{"formula": "ZrZn2O4", "sg": "Imma", "xc": "PET-MAD-S 1.6 (machine-learned potential)", "lowest optical phonon at the zone centre (negative if imaginary) [cm⁻¹]": 32.61, "mean lattice thermal conductivity at 300 K [W/(m K)]": 3.850, "mean lattice thermal conductivity at 300 K with a single isotope of each element [W/(m K)]": 3.891}
{"formula": "Ga3AlPAs3", "sg": "Pmm2", "xc": "BEEF-vdW", "volume [Å³ per atom]": 23.2}
{"formula": "Zn3HgCd2Te6", "sg": "P3m1", "xc": "PET-OMat-S (machine-learned potential)", "shear modulus (Hill average) [GPa]": 16.10, "Young's modulus (Hill average) [GPa]": 42.17, "elastic constant C11 [GPa]": 57.92, "elastic constant C12 [GPa]": 28.31, "elastic constant C13 [GPa]": 22.13, "elastic constant C33 [GPa]": 71.82}
{"formula": "Co3Ni2Pt", "sg": "P4/mmm", "case": "keeping the PtNi2Al3 lattice", "xc": "hybrid DFT (HSE06)", "remark": "doubtful: the run may have ended in a false, metastable or unconverged electronic or spin state", "density of states within about 0.2 eV of the Fermi level [states/eV per atom]": 0.397, "spin polarisation near the Fermi level [%]": -46.67, "largest spin moment on one atom [μB]": 2.221}
{"formula": "TiNbSi", "sg": "P4/nmm", "xc": "RPA@r2SCAN", "energy of formation [eV per atom]": -0.53}
{"formula": "Sr3Na3P2Sb", "sg": "P-62m", "xc": "DFT (r2SCAN)", "computed smallest direct gap [eV]": 1.368}
{"formula": "TaNO", "sg": "I41md", "xc": "CAM-B3LYP", "computed smallest direct gap [eV]": 5.920, "observed": "TaNO (C2/m): smallest direct gap = 2.59 eV (powder, optical)"}
{"formula": "Rb2LiTeF", "sg": "P4/mmm", "xc": "hybrid DFT (HSE06)", "computed band gap [eV]": 1.65}